According to SevenNet-l3i5 (machine-learned potential), tetragonal SrAuZn2Sn (I4mm) has a shear modulus (Hill average) of 6.47 GPa, a Young's modulus (Hill average) of 18.66 GPa, an elastic constant C11 of 67.28 GPa, an elastic constant C12 of 37.26 GPa, an elastic constant C13 of 51.51 GPa and an elastic constant C33 of 70.47 GPa.
According to PET-OMAD-S (machine-learned potential), tetragonal ScAuIn5 (P4/mmm) has a shear modulus (Hill average) of 12.20 GPa, a Young's modulus (Hill average) of 34.47 GPa, an elastic constant C11 of 83.76 GPa, an elastic constant C12 of 49.15 GPa, an elastic constant C13 of 60.08 GPa and an elastic constant C33 of 82.76 GPa.
According to DFT (PBEsol), HgCd3ZnTe5 (R3m) has a shear modulus (Hill average) of 15.26 GPa, a Young's modulus (Hill average) of 40.91 GPa, an elastic constant C11 of 65.89 GPa, an elastic constant C12 of 31.71 GPa and an elastic constant C13 of 28.83 GPa.
At the PET-OMat-S (machine-learned potential) level, orthorhombic FeCo3Ni2Zn2N2 (Fmmm) shows a shear modulus (Hill average) of 82.60 GPa, a Young's modulus (Hill average) of 211.4 GPa, a highest zone-centre vibration of the computed cell of 688.5 cm⁻¹, a Poisson's ratio (Hill average) of 0.280, a longitudinal speed of sound in a polycrystal of 5.824 km/s and a transverse speed of sound in a polycrystal of 3.221 km/s.
According to PET-OMAD-S (machine-learned potential), orthorhombic iridium monosilicide has a shear modulus (Hill average) of 88.96 GPa, a Young's modulus (Hill average) of 235.0 GPa, a Poisson's ratio (Hill average) of 0.321, a longitudinal speed of sound in a polycrystal of 5.074 km/s, a transverse speed of sound in a polycrystal of 2.607 km/s and an elastic Debye temperature of 360.9 K.
According to PET-OMat-S (machine-learned potential), orthorhombic K2NaLiTeSe (I2_12_12_1) has a shear modulus (Hill average) of 10.36 GPa, a Young's modulus (Hill average) of 26.29 GPa, a highest zone-centre vibration of the computed cell of 274.7 cm⁻¹, an energy of mixing from K2NaLiTe2 and K2NaLiSe2 in the P-4m2 structure of 9.899 meV/atom, a Poisson's ratio (Hill average) of 0.269 and a longitudinal speed of sound in a polycrystal of 3.393 km/s.
Experiment gives FeSi (P213) at ambient pressure a shear modulus of 116.5 GPa (ultrasonic interferometry with synchrotron X-rays) and a Young's modulus of 310 GPa. According to PET-OMAD-S (machine-learned potential), CsCl-type iron monosilicide (at 12 GPa) has a shear modulus (Hill average) of 151.6 GPa, a Young's modulus (Hill average) of 389.1 GPa, an elastic constant C11 of 465.9 GPa, an elastic constant C12 of 215.8 GPa, an elastic constant C44 of 172.4 GPa and a Poisson's ratio (Hill average) of 0.283.
According to PET-OMat-S (machine-learned potential), orthorhombic In4GaSb3Te3 (Pmm2) has a shear modulus (Hill average) of 13.27 GPa, a Young's modulus (Hill average) of 33.65 GPa, a highest zone-centre vibration of the computed cell of 197.1 cm⁻¹, an energy of mixing from Ga5Sb3Te3 and In5Sb3Te3 in the Pmm2 structure of -1.725 meV/atom, a Poisson's ratio (Hill average) of 0.268 and a longitudinal speed of sound in a polycrystal of 2.811 km/s.
At the PET-OMAD-S (machine-learned potential) level, tetragonal LaScP (I4/mmm) shows a shear modulus (Hill average) of 40.32 GPa, a Young's modulus (Hill average) of 102.3 GPa, an elastic constant C11 of 168.5 GPa, an elastic constant C12 of -4.32 GPa, an elastic constant C13 of 51.98 GPa and an elastic constant C33 of 129.3 GPa.
According to EAM (force field), tetragonal Ag9Cu (P4/mmm) has a shear modulus (Hill average) of 31.60 GPa, a Young's modulus (Hill average) of 86.33 GPa, an elastic constant C11 of 163.0 GPa, an elastic constant C12 of 65.60 GPa, an elastic constant C13 of 96.52 GPa and an elastic constant C33 of 124.8 GPa.
At the PET-OMat-S (machine-learned potential) level, MgLaNi2Ga2 (P-3m1) shows a shear modulus (Hill average) of 36.26 GPa, a Young's modulus (Hill average) of 94.58 GPa, an elastic constant C11 of 146.9 GPa, an elastic constant C12 of 54.27 GPa, an elastic constant C13 of 52.10 GPa and an elastic constant C33 of 118.2 GPa.
According to PET-OMat-S (machine-learned potential), tetragonal La2RhPd (P4/mmm) has a shear modulus (Hill average) of 11.96 GPa, a Young's modulus (Hill average) of 34.04 GPa, an elastic constant C11 of 109.1 GPa, an elastic constant C12 of 57.13 GPa, an elastic constant C13 of 55.60 GPa and an elastic constant C33 of 108.9 GPa.